[rev-vdW-DF2] B6C2F12 (R-3): volume = 12.6 Å³/atom
[r2SCAN+U+rVV10] Co2Sr3O5Cl2 (Imm2): volume = 15.0 Å³/atom; vs measured: Co2Sr3O5Cl2 (I4/mmm): volume = 15.33 Å³/atom (diffraction)
[r2SCAN] MoTl2Se4 (Pnma): volume = 31.7 Å³/atom
[HSE06] Li2Sc3Cr3O18C4 (P-1): volume = 10.4 Å³/atom